{"compound": "CdAu5", "space_group": "F-43m", "method": "PET-OMat-S (machine-learned potential)", "modulus of rigidity (Hill average) [GPa]": 17.47, "Young's modulus E in the Hill approximation [GPa]": 49.77, "elastic constant C11 [GPa]": 124.3, "elastic constant C12 [GPa]": 101.9, "elastic constant C44 [GPa]": 23.55, "isotropic Poisson ratio (VRH)": 0.424}
{"compound": "Mg2SiSe4", "space_group": "Fd-3m, #227", "method": "PET-OMAD-S+D3(BJ) (machine-learned potential)", "modulus of rigidity (Hill average) [GPa]": 35.54, "Young's modulus E in the Hill approximation [GPa]": 90.56, "elastic constant C11 [GPa]": 108.8, "elastic constant C12 [GPa]": 45.77, "elastic constant C44 [GPa]": 38.53, "isotropic Poisson ratio (VRH)": 0.274}
{"compound": "NaCl", "method": "PBEsol", "modulus of rigidity (Hill average) [GPa]": 15.64, "Young's modulus E in the Hill approximation [GPa]": 39.25, "elastic constant C11 [GPa]": 56.99, "elastic constant C12 [GPa]": 11.46, "elastic constant C44 [GPa]": 12.12, "lab value": "shear modulus = 14.7 GPa (295 K, Voigt-Reuss-Hill average of measured elastic constants), Young's modulus = 40 GPa (polycrystal, hot forged), C11 = 49.1 GPa (halite, single crystal, 298 K), C12 = 12.7 GPa (single crystal, 298 K, adiabatic), C44 = 13.3 GPa (single crystal, 295 K)"}
{"compound": "antifluorite Na2S", "space_group": "Fm-3m", "system": "+1% biaxial strain in the (001) plane", "method": "PBEsol", "modulus of rigidity (Hill average) [GPa]": 18.05, "Young's modulus E in the Hill approximation [GPa]": 44.57, "elastic strain energy [meV atom⁻¹]": 0.692, "mean biaxial stress (tension positive) [GPa]": 0.610, "isotropic Poisson ratio (VRH)": 0.235}
{"compound": "Ru3Rh", "space_group": "P-6m2, #187", "method": "MACE-MPA-0 (machine-learned potential)", "modulus of rigidity (Hill average) [GPa]": 191.8, "Young's modulus E in the Hill approximation [GPa]": 483.6, "elastic constant C11 [GPa]": 642.1, "elastic constant C12 [GPa]": 206.3, "elastic constant C13 [GPa]": 188.0, "elastic constant C33 [GPa]": 584.8}
{"compound": "wurtzite GaP", "space_group": "P63mc", "method": "PET-OMAD-S (machine-learned potential)", "modulus of rigidity (Hill average) [GPa]": 44.38, "Young's modulus E in the Hill approximation [GPa]": 111.7, "elastic constant C11 [GPa]": 141.3, "elastic constant C12 [GPa]": 53.39, "elastic constant C13 [GPa]": 34.93, "elastic constant C33 [GPa]": 165.2, "lab value": "GaP (F-43m): shear modulus = 55.3 GPa (isotropic average of measured elastic constants), Young's modulus = 140 GPa"}
{"compound": "KNbS2", "space_group": "P6_3/mmc, #194", "method": "PBEsol", "modulus of rigidity (Hill average) [GPa]": 50.13, "Young's modulus E in the Hill approximation [GPa]": 124.0, "elastic constant C11 [GPa]": 147.9, "elastic constant C12 [GPa]": 51.12, "elastic constant C13 [GPa]": 35.63}
{"compound": "4H-ZnS", "method": "PET-OMAD-S (machine-learned potential)", "modulus of rigidity (Hill average) [GPa]": 34.27, "Young's modulus E in the Hill approximation [GPa]": 89.37, "elastic constant C11 [GPa]": 124.5, "elastic constant C12 [GPa]": 58.50, "elastic constant C13 [GPa]": 43.62, "elastic constant C33 [GPa]": 143.4, "lab value": "ZnS (F-43m): Young's modulus = 74 GPa (polycrystal, CVD, treated at high temperature and pressure); ZnS (cubic, F-43m): shear modulus = 33 GPa (293 K, polycrystal average from single-crystal data)"}
{"compound": "2H-SnS2", "space_group": "P-3m1", "system": "at 6 GPa", "method": "PBE+D3(BJ)", "modulus of rigidity (Hill average) [GPa]": 36.05, "Young's modulus E in the Hill approximation [GPa]": 93.53, "elastic constant C11 [GPa]": 163.8, "elastic constant C12 [GPa]": 55.85, "elastic constant C13 [GPa]": 51.16}
{"compound": "TiS2", "space_group": "I41/amd", "method": "PBEsol", "modulus of rigidity (Hill average) [GPa]": 45.37, "Young's modulus E in the Hill approximation [GPa]": 108.1, "elastic constant C11 [GPa]": 219.8, "elastic constant C12 [GPa]": 30.61, "elastic constant C13 [GPa]": 15.21, "elastic constant C33 [GPa]": 60.94}
{"compound": "Y3ScNi4Bi4", "space_group": "P-43m", "method": "PBEsol", "modulus of rigidity (Hill average) [GPa]": 55.99, "Young's modulus E in the Hill approximation [GPa]": 139.6, "maximum zone-centre vibrational frequency of the computational cell [cm-1]": 202.2, "mixing energy relative to YNiBi and ScNiBi in the F-43m structure [meV atom⁻¹]": 9.434, "isotropic Poisson ratio (VRH)": 0.247, "isotropic aggregate VP [km/s]": 4.301}
{"compound": "W2PtAl5", "space_group": "P4/mmm", "method": "PET-MAD-S 1.6 (machine-learned potential)", "modulus of rigidity (Hill average) [GPa]": 81.63, "Young's modulus E in the Hill approximation [GPa]": 211.4, "elastic constant C11 [GPa]": 263.7, "elastic constant C12 [GPa]": 163.6, "elastic constant C13 [GPa]": 101.7, "elastic constant C33 [GPa]": 285.9}
{"compound": "ZnSe", "system": "under uniaxial strain of -0.8% in the [001] direction", "method": "PBEsol", "modulus of rigidity (Hill average) [GPa]": 28.71, "Young's modulus E in the Hill approximation [GPa]": 75.30, "elastic strain energy [meV atom⁻¹]": 0.267, "uniaxial normal stress (compression negative) [GPa]": -0.420, "isotropic Poisson ratio (VRH)": 0.311, "lab value": "unstrained ZnSe (F-43m): shear modulus = 29.1 GPa, Young's modulus = 67.2 GPa (polycrystal, 298 K, chemical vapour deposited), Poisson's ratio = 0.29"}
{"compound": "half-Heusler VCoSn", "method": "PBEsol", "modulus of rigidity (Hill average) [GPa]": 60.55, "Young's modulus E in the Hill approximation [GPa]": 161.9, "elastic constant C11 [GPa]": 283.6, "elastic constant C12 [GPa]": 106.7, "elastic constant C44 [GPa]": 46.78}
{"compound": "RuRhAgTi", "space_group": "F-43m, #216", "method": "MACE-MPA-0 (machine-learned potential)", "modulus of rigidity (Hill average) [GPa]": 30.44, "Young's modulus E in the Hill approximation [GPa]": 85.98, "elastic constant C11 [GPa]": 195.0, "elastic constant C12 [GPa]": 147.6, "elastic constant C44 [GPa]": 36.02, "isotropic Poisson ratio (VRH)": 0.412}
{"compound": "wurtzite MgSe", "space_group": "P63mc", "method": "PET-OMAD-S (machine-learned potential)", "modulus of rigidity (Hill average) [GPa]": 11.25, "Young's modulus E in the Hill approximation [GPa]": 31.35, "elastic constant C11 [GPa]": 66.30, "elastic constant C12 [GPa]": 47.56, "elastic constant C13 [GPa]": 35.40, "elastic constant C33 [GPa]": 70.14}
{"compound": "ordered Mg0.75Zn0.25O", "space_group": "Pm-3m, #221", "method": "PBEsol", "modulus of rigidity (Hill average) [GPa]": 110.2, "Young's modulus E in the Hill approximation [GPa]": 270.6, "elastic constant C11 [GPa]": 284.1, "elastic constant C12 [GPa]": 106.8, "elastic constant C44 [GPa]": 127.4}
{"compound": "beta-MgPd3", "method": "PET-OMAD-S (machine-learned potential)", "modulus of rigidity (Hill average) [GPa]": 43.56, "Young's modulus E in the Hill approximation [GPa]": 119.0, "elastic constant C11 [GPa]": 170.5, "elastic constant C12 [GPa]": 136.0, "elastic constant C44 [GPa]": 79.48, "isotropic Poisson ratio (VRH)": 0.366}
{"compound": "rock-salt SrO", "space_group": "Fm-3m", "method": "PBEsol", "modulus of rigidity (Hill average) [GPa]": 59.45, "Young's modulus E in the Hill approximation [GPa]": 147.2, "elastic constant C11 [GPa]": 185.6, "elastic constant C12 [GPa]": 47.91, "elastic constant C44 [GPa]": 53.90, "lab value": "shear modulus = 58.7 GPa, Young's modulus = 143 GPa (cubic, polycrystal, 293 K), C11 = 173 GPa (NaCl type, single crystal, 298 K, adiabatic), C12 = 43.5 GPa (rock salt, single crystal), C44 = 56 GPa (single crystal, single-crystal ultrasonics)"}
{"compound": "rocksalt LiCl", "method": "PBEsol", "modulus of rigidity (Hill average) [GPa]": 23.88, "Young's modulus E in the Hill approximation [GPa]": 58.48, "elastic constant C11 [GPa]": 64.08, "elastic constant C12 [GPa]": 21.02, "elastic constant C44 [GPa]": 25.59, "isotropic Poisson ratio (VRH)": 0.224, "lab value": "shear modulus = 19.26 GPa (rock salt, 295 K, Hill average of single-crystal constants, ultrasonic pulse), Young's modulus = 47.97 GPa (NaCl structure, polycrystal, 298 K, Voigt-Reuss-Hill average of single-crystal constants, from single-crystal elastic constants), C11 = 49.27 GPa (single crystal, 295 K), C12 = 23.1 GPa (single crystal, 300 K), C44 = 24.95 GPa (single crystal, 295 K), Poisson's ratio = 0.248 (NaCl structure, polycrystal, 298 K, Voigt-Reuss-Hill average of single-crystal constants, from single-crystal elastic constants)"}
{"compound": "HgTe", "space_group": "F-43m, #216", "method": "PET-OMAD-S (machine-learned potential)", "modulus of rigidity (Hill average) [GPa]": 8.69, "Young's modulus E in the Hill approximation [GPa]": 24.20, "elastic constant C11 [GPa]": 42.45, "elastic constant C12 [GPa]": 34.89, "elastic constant C44 [GPa]": 15.02, "isotropic Poisson ratio (VRH)": 0.392, "lab value": "shear modulus = 14.7 GPa, Young's modulus = 39.4 GPa (290 K, Hill average from single-crystal stiffnesses), C11 = 53.6 GPa (cubic), C12 = 38.1 GPa (zincblende, 290 K), C44 = 21.1 GPa (single crystal), Poisson's ratio = 0.35 (290 K, Hill average from single-crystal stiffnesses)"}
{"compound": "rocksalt YN", "space_group": "Fm-3m, #225", "method": "PBEsol", "modulus of rigidity (Hill average) [GPa]": 128.9, "Young's modulus E in the Hill approximation [GPa]": 309.0, "elastic constant C11 [GPa]": 348.5, "elastic constant C12 [GPa]": 82.29, "elastic constant C44 [GPa]": 126.1, "isotropic Poisson ratio (VRH)": 0.199}
{"compound": "wulfenite (PbMoO4)", "method": "PET-OMAD-S (machine-learned potential)", "modulus of rigidity (Hill average) [GPa]": 24.66, "Young's modulus E in the Hill approximation [GPa]": 66.18, "elastic constant C11 [GPa]": 107.0, "elastic constant C12 [GPa]": 66.93, "elastic constant C13 [GPa]": 49.91, "elastic constant C33 [GPa]": 88.76, "lab value": "shear modulus = 25 GPa (wulfenite, single crystal, 298 K, isotropic average), Young's modulus = 66 GPa, C11 = 109 GPa (wulfenite, 298 K), C12 = 63.2 GPa (experiment of Gabrielyan 1975), C13 = 53 GPa (ultrasound velocities), C33 = 95 GPa (wulfenite, single crystal, 298 K)"}
{"compound": "LiF", "method": "PBE", "modulus of rigidity (Hill average) [GPa]": 46.75, "Young's modulus E in the Hill approximation [GPa]": 113.9, "elastic constant C11 [GPa]": 109.9, "elastic constant C12 [GPa]": 46.09, "elastic constant C44 [GPa]": 60.38, "isotropic Poisson ratio (VRH)": 0.218, "lab value": "shear modulus = 48 GPa (cubic, 293 K, polycrystal average from single-crystal data), Young's modulus = 110 GPa, C11 = 113.55 GPa (NaCl structure, single crystal, 298 K, adiabatic, ultrasonic), C12 = 47.67 GPa (NaCl type, single crystal, 298 K), C44 = 62.8 GPa (single crystal, 300 K, adiabatic), Poisson's ratio = 0.216 (isotropic average of measured elastic constants)"}
{"compound": "BaS3", "space_group": "P-42_1m, #113", "method": "PBEsol", "modulus of rigidity (Hill average) [GPa]": 25.56, "Young's modulus E in the Hill approximation [GPa]": 63.51, "elastic constant C11 [GPa]": 66.31, "elastic constant C12 [GPa]": 36.80, "elastic constant C13 [GPa]": 24.83}
{"compound": "Mg4AgAu3Sb4", "space_group": "P-43m", "method": "PET-OMAD-S (machine-learned potential)", "modulus of rigidity (Hill average) [GPa]": 20.36, "Young's modulus E in the Hill approximation [GPa]": 55.51, "maximum zone-centre vibrational frequency of the computational cell [cm-1]": 209.8, "mixing energy relative to MgAgSb and MgAuSb in the F-43m structure [meV atom⁻¹]": 3.589, "isotropic Poisson ratio (VRH)": 0.364, "isotropic aggregate VP [km/s]": 3.466}
{"compound": "MgLi2In", "space_group": "Fm-3m, #225", "method": "PET-OMAD-S (machine-learned potential)", "modulus of rigidity (Hill average) [GPa]": 21.13, "Young's modulus E in the Hill approximation [GPa]": 51.94, "elastic constant C11 [GPa]": 42.46, "elastic constant C12 [GPa]": 26.73, "elastic constant C44 [GPa]": 39.89, "isotropic Poisson ratio (VRH)": 0.229}
{"compound": "LaAgSb2", "space_group": "P4/nmm, #129", "method": "PET-OMAD-S (machine-learned potential)", "modulus of rigidity (Hill average) [GPa]": 28.71, "Young's modulus E in the Hill approximation [GPa]": 75.30, "elastic constant C11 [GPa]": 108.9, "elastic constant C12 [GPa]": 58.19, "elastic constant C13 [GPa]": 44.67, "elastic constant C33 [GPa]": 90.94}
{"compound": "Ta2NbCN2", "space_group": "P3m1, #156", "method": "PET-OMat-S (machine-learned potential)", "modulus of rigidity (Hill average) [GPa]": 192.0, "Young's modulus E in the Hill approximation [GPa]": 477.9, "elastic constant C11 [GPa]": 553.4, "elastic constant C12 [GPa]": 162.4, "elastic constant C13 [GPa]": 170.2, "elastic constant C33 [GPa]": 714.4}
{"compound": "Ba3Sr5", "space_group": "I4/mmm", "method": "PBEsol", "modulus of rigidity (Hill average) [GPa]": 4.70, "Young's modulus E in the Hill approximation [GPa]": 12.35, "maximum zone-centre vibrational frequency of the computational cell [cm-1]": 98.42, "ΔH_mix from the Fm-3m end members Sr and Ba [meV atom⁻¹]": 5.668, "isotropic Poisson ratio (VRH)": 0.313, "isotropic aggregate VP [km/s]": 2.320}
{"compound": "α-LiMgP", "method": "PET-OMAD-S (machine-learned potential)", "modulus of rigidity (Hill average) [GPa]": 40.96, "Young's modulus E in the Hill approximation [GPa]": 97.44, "elastic constant C11 [GPa]": 107.2, "elastic constant C12 [GPa]": 24.81, "elastic constant C44 [GPa]": 40.79, "isotropic Poisson ratio (VRH)": 0.189}
{"compound": "Al2NP", "space_group": "P3m1, #156", "method": "PBEsol", "modulus of rigidity (Hill average) [GPa]": 56.40, "Young's modulus E in the Hill approximation [GPa]": 145.8, "elastic constant C11 [GPa]": 187.7, "elastic constant C12 [GPa]": 78.55, "elastic constant C13 [GPa]": 68.39, "elastic constant C33 [GPa]": 252.0}